formula	symmetry	system	experiment	theory	remark	result
ClNaO<sub>2</sub>	Cmcm	-	-	AK13	-	m<sub>e</sub>* 1.28 mₑ
GaSc<sub>2</sub>Zn	Fm-3m	-	-	LDA	-	density of electronic states g(E) within roughly 0.2 eV on either side of the Fermi level 0.674 states/eV per atom; average Fermi velocity 2.924 10⁵ m/s
fluorite-type PtSn<sub>2</sub>	Fm-3m	biaxially strained by +1.2% in the (110) plane	-	HSE06	without LO-TO splitting	highest optical phonon frequency at Γ 146 1/cm
Al<sub>2</sub>Ba<sub>2</sub>O<sub>5</sub>	C2/m	-	-	GGA-PBEsol	-	m<sub>e</sub>* 0.80 mₑ
SSeSi	Ima2	+2% biaxial (010) strain at constant perpendicular cell length	-	HSE06+D3	-	lowest ω<sub>opt</sub>(Γ) (< 0 if imaginary) 45.58 1/cm
NiCoS2	R-3m	-	-	AM05	-	calculated electronic band gap 0.0 eV
1T-HfS<sub>2</sub>	-	biaxially strained by +0.5% in the (0001) plane	unstrained HfS2 (P-3m1): highest zone-centre phonon 338 cm⁻¹ (Raman at room temperature)	PET-OMat-S+D3(BJ) (machine-learned potential)	without LO-TO splitting	highest optical phonon frequency at Γ 333 1/cm
AlMg<sub>5</sub>Pd	P4/mmm	-	-	HSE06	-	calculated electronic band gap 0.0 eV
N<sub>4</sub>TaTi<sub>2</sub>Zr	I4/mmm	-	-	MACE-MPA-0 (machine-learned potential)	-	B<sub>0</sub> 263 GPa
Hg2Zn4S3Se3	P3m1	+1% uniaxial strain along [0001]	-	GGA-PBEsol	-	mean atomic volume 23 Å^3/atom
AlCuNi<sub>2</sub>	I4/mmm	-	-	MACE-MPA-0 (machine-learned potential)	-	B<sub>0</sub> 164 GPa
KNi<sub>2</sub>Se<sub>2</sub>	I4/mmm	external pressure of 4 GPa	KNi2Se2 (I4/mmm) at ambient pressure: volume 20.49 Å³/atom (diffraction)	SevenNet-l3i5 (machine-learned potential)	doubtful: it relaxed to a cell whose proportions differ from the given one's by over 8%	mean atomic volume 18 Å^3/atom
O<sub>2</sub>Si	P-3m1	-	O2Si (P3221): volume 12.55 Å³/atom (diffraction)	r2SCAN+D3(BJ)	-	mean atomic volume 9 Å^3/atom
Ni<sub>8</sub>V	I4/mmm	-	-	MACE-MPA-0 (machine-learned potential)	without LO-TO splitting	highest optical phonon frequency at Γ 259 1/cm
GeZn<sub>2</sub>	Fm-3m	-	-	HSE06	-	calculated electronic band gap 0.0 eV
N<sub>4</sub>Y<sub>3</sub>Zr	Cmmm	-	-	r2SCAN-L	-	mean atomic volume 14 Å^3/atom
AsGaIn<sub>3</sub>P<sub>3</sub>	Cm	biaxially strained by +1.2% in the (001) plane	-	GW (G₀W₀@r2SCAN)	-	calculated smallest valence-to-conduction band gap at the same k-point 1.022 eV
K<sub>2</sub>NaP	F-43m	-	-	LDA	-	ΔE<sub>f</sub> -0.3 eV/atom
SrAlF6	Fm-3m	+2.4% biaxial strain in the (001) plane	-	PET-MAD-S 1.6 (machine-learned potential)	-	mean atomic volume 19 Å^3/atom
BaBi<sub>2</sub>O<sub>4</sub>	C2/m	external pressure of 6 GPa	-	r2SCAN+D3(BJ)	without LO-TO splitting	highest optical phonon frequency at Γ 674 1/cm
AgAlLaY	F-43m	-	-	MACE-MPA-0 (machine-learned potential)	-	B<sub>0</sub> 54 GPa
CaRu2SiP	I4mm	-	-	HISS+SOC	-	density of electronic states g(E) within roughly 0.2 eV on either side of the Fermi level 0.383 states/eV per atom
Au<sub>2</sub>Ge<sub>2</sub>LaZn	P-3m1	-	-	r²SCAN	-	calculated density 10.30 g/cm3; mean NN distance 2.711 angstrom; unit-cell edge length a 4.361 angstrom; unit-cell edge length c 7.279 angstrom; average distance from the Ge site to its 10 nearest neighbors 2.942 angstrom
Mo<sub>2</sub>NZr	P4/nmm	-	-	r²SCAN	-	phonon-induced electrical resistivity parallel to the basal plane at room temperature 18.95 micro-ohm cm; c-axis resistivity due to electron-phonon scattering at room temperature 58.44 micro-ohm cm; λ<sub>e</sub>-ph 0.688; mean free path of electrons at room temperature 7.588 nm